First-principles data

1. orthorhombic W2MoSi6 [C222], under uniaxial strain of +2.4% in the [100] direction: PBE a 4.727 Å, cell length b 7.992 Å, unit cell dimension c 6.590 Å, theoretical density 8.433 g/cc, average nearest-neighbor distance ⟨dNN⟩ 2.570 Å, shortest Si–X distance (X in the first shell) 2.562 Å
2. orthorhombic SiGe7 [Amm2], under uniaxial strain of -1% in the [010] direction: Tersoff (force field) (remark: without LO-TO splitting) maximum zone-center phonon frequency (no LO-TO splitting) 421 cm-1
3. monoclinic InSn2 [P2]: r2SCAN (remark: doubtful: it includes the strain energy of another functional's geometry) formation enthalpy 0.09 eV/atom
4. Mg2SnO4 [Pbam]: PBE calculated Eg 2.72 eV
5. orthorhombic WMoN2 [Pmc2_1]: PBEsol bulk modulus 380 GPa
6. SnBiInSe4, sheet: LDA calculated Eg 0.58 eV
7. trigonal GaY2N3 [P3m1]: MACE-MPA-0 (machine-learned potential) V/N 16.3 Å^3/atom
8. orthorhombic S [Cmmm]: vdW-DF-cx electronic density of states near the Fermi level (within about 0.2 eV) 0.445 states/eV per atom, Fermi velocity averaged over the Fermi surface 14.78 10⁵ m/s
9. rhombohedral ZnSiN2 [R3m], biaxial ε∥ = -0.8%, (0001) plane: PBE+D3(BJ) (remark: without LO-TO splitting) maximum zone-center phonon frequency (no LO-TO splitting) 1016 cm-1
10. monoclinic Ga4AlAsPSb3 [Cm], under uniaxial strain of -3% in the [001] direction: PBE a 13.95 Å, cell length b 4.255 Å, unit cell dimension c 10.04 Å, theoretical density 4.933 g/cc, average nearest-neighbor distance ⟨dNN⟩ 2.514 Å, shortest As–X distance (X in the first shell) 2.490 Å
11. monoclinic W3MoO12 [Cm]: r2SCAN calculated Eg 1.51 eV
12. monoclinic YSc3In2N6 [Cm], under uniaxial strain of -1.5% in the [100] direction: MACE-MPA-0 (machine-learned potential) strain-induced change in total energy 1.925 meV/atom, uniaxial stress (tension positive) -3.391 GPa
13. orthorhombic GeTiCSn [Pmm2], biaxial ε∥ = +0.5%, (001) plane: PBE largest C–ligand distance in the first coordination shell 2.172 Å, out-of-plane strain ε⊥ for the (001) orientation -0.459 %
14. monoclinic Pt3NiGe2Si2 [Pm], biaxial ε∥ = -1.2%, (001) plane: PBE V/N 15.2 Å^3/atom
15. rhombohedral HfZr2Nb2N5 [R3m], under uniaxial strain of +1% in the [0001] direction, other dimensions fixed: r2SCAN electronic density of states near the Fermi level (within about 0.2 eV) 0.341 states/eV per atom, strain-induced change in total energy 1.521 meV/atom, uniaxial stress (tension positive) 4.322 GPa
16. tetragonal Ca3BN3 [P4/mmm]: optB88-vdW calculated smallest valence-to-conduction band gap at the same k-point 0.602 eV
17. orthorhombic PbCoOSe [Cmcm]: PBEsol electronic density of states near the Fermi level (within about 0.2 eV) 0.587 states/eV per atom, degree of spin polarisation around EF -50.67 %, max. atomic spin moment ms 2.216 μB
18. monoclinic K4CuAgP2 [C2/m], biaxial ε∥ = +1%, (100) plane: PBEsol orientationally averaged effective hole mass (harmonic average) 1.817 m₀, strain-induced change in total energy 0.558 meV/atom, mean in-plane stress σ∥ (positive = tensile) 0.399 GPa
19. orthorhombic Ta3Mo2C5 [Immm]: PBE V/N 10.9 Å^3/atom
20. cubic SrTiO3 [Pm-3m]: GW (G₀W₀@PBE) calculated Eg 3.31 eV; vs expt.: band gap = 3.2 eV (powder, photoelectrochemical photocurrent spectrum)
21. hexagonal Ge3Hf3N8 [P-6]: rev-vdW-DF2 calculated smallest valence-to-conduction band gap at the same k-point 1.566 eV
22. cubic perovskite KNiF3, biaxial ε∥ = +1.6%, (001) plane: PBE (remark: doubtful) frequency of the lowest Γ-point optical mode (negative values denote imaginary frequencies) 129.9 cm-1
23. SrZrO3 [I4/mcm], on the lattice of BaZrO3: PBE calculated smallest valence-to-conduction band gap at the same k-point 3.451 eV
24. rhombohedral MgZnO2 [R3m]: revPBE V/N 12.7 Å^3/atom
25. monoclinic MgGeO3 [C2/m], under uniaxial strain of +0.75% in the [100] direction: PBE largest Ge–ligand distance in the first coordination shell 1.841 Å, ⟨ε⊥⟩ -0.145 %
26. orthorhombic CaLaAl8 [Cmmm]: PBE V/N 21.3 Å^3/atom
27. monoclinic TaNbO5 [Pm], under uniaxial strain of +2% in the [100] direction, other dimensions fixed: rev-vdW-DF2 (remark: doubtful) orientationally averaged effective hole mass (harmonic average) 2.045 m₀
28. cubic WO3: TPSS Voigt–Reuss–Hill shear modulus 128.7 GPa, Young's modulus E in the Hill approximation 328.1 GPa, elastic stiffness coefficient c11 636.9 GPa, elastic stiffness coefficient c12 46.34 GPa, elastic stiffness coefficient c44 68.08 GPa
29. tetragonal Sr2ZrRuO6 [I4/m], biaxial ε∥ = -4.5%, (001) plane: r2SCAN V/N 12.3 Å^3/atom
30. tetragonal Zr3Hf2S10 [I4/mmm], 1.5 GPa: PBE a 4.394 Å, unit cell dimension c 31.09 Å, theoretical density 5.263 g/cc, average nearest-neighbor distance ⟨dNN⟩ 2.686 Å, mean distance between the sulfur site and the 4 closest atoms 2.691 Å
31. monoclinic Ti5MoC6 [C2/m]: PET-OMat-S (machine-learned potential) V/N 10.2 Å^3/atom
32. cubic BiFeO3: revPBE magnetic moment 0.69 μB per atom; vs expt.: BiFeO3 (perovskite): saturation moment per atom = 0.01 μB (in a saturating field, 5 K, weak ferromagnetism of canted antiferromagnet, epitaxial film, SQUID magnetometry)